When titania-II in Pbcn, no. 60 is calculated with DFT (PBEsol), the mean atomic volume is 10.2 A^3/atom. Experiment gives TiO2 (P42/mnm) a volume of 10.39 Å³/atom (300 K, diffraction).
When α-titanium nitride bromide (+0.75% biaxial strain parallel to (001)) is calculated with PBE+D3(BJ), the mean atomic volume is 18.3 A^3/atom. Experimentally, unstrained TiNBr (Pmmn) has a volume of 18.26 Å³/atom (diffraction).